At the PBE level, a 2D slab of Bi<sub>2</sub>Te<sub>3</sub> (bismuth telluride) (R-3m, rhombohedral) (2 layers) shows a conduction band minimum below the vacuum level of 4.4 eV. Experimentally, Bi2Te3 (R-3m) has an electron affinity of 5.2 eV.

According to PBE, a (11-20) slab of Ga<sub>2</sub>S<sub>3</sub> (gallium(III) sulfide) (R-3c, rhombohedral) (12.4 Å film) has a conduction band minimum below the vacuum level of 5.2 eV.

According to HSE06@PBE, a (110) film of ZrSiO4 (about 9 Å thick, with S for the outermost O) has a conduction band minimum below the vacuum level of 3.7 eV.

According to r2SCAN, a (110) slab of zinc-blende aluminum phosphide (F-43m, cubic) (5.8 Å film) has a conduction band minimum below the vacuum level of 5.2 eV.

According to r2SCAN, a (001) slab of CsBaI<sub>3</sub> (Pnma, orthorhombic) (10.1 Å film) has a conduction band minimum below the vacuum level of 1.6 eV.

According to HSE06, a 2D slab of MoSeTe (P6<sub>3</sub>mc, hexagonal) (1 layer) (remark: doubtful) has a conduction band minimum below the vacuum level of 3.3 eV.

According to HSE06@PBE, a (10-10) slab of wurtzite silicon carbide (13.4 Å film, hydrogen-capped) has a conduction band minimum below the vacuum level of 1.9 eV.

According to PBEsol, a (100) slab of theta-aluminum oxide (22.9 Å film) has a conduction band minimum below the vacuum level of 2.5 eV. Experimentally, Al2O3 (phase not stated) has an electron affinity of 1.92 eV.

According to r2SCAN, a (100) slab of β-gallium(III) oxide (C2/m, monoclinic) (18.2 Å film) has a conduction band minimum below the vacuum level of 4.8 eV. As measured, it has an electron affinity of 4 eV (single crystal, (100) face, photoemission spectroscopy).

At the PBEsol level, the (10-10) surface of wurtzite BeO (P63mc) (9.3 Å film) shows a conduction band minimum below the vacuum level of 1.4 eV. Measurements on BeO (P63mc) find an electron affinity of 1.5 eV.

According to rSCAN, a 2D slab of WMoS<sub>4</sub> has a conduction band minimum below the vacuum level of 6.0 eV.

At the optB86b-vdW level, a (11-20) slab of InGaMgO<sub>4</sub> (R3m, rhombohedral) (8.3 Å film) shows a conduction band minimum below the vacuum level of 4.2 eV.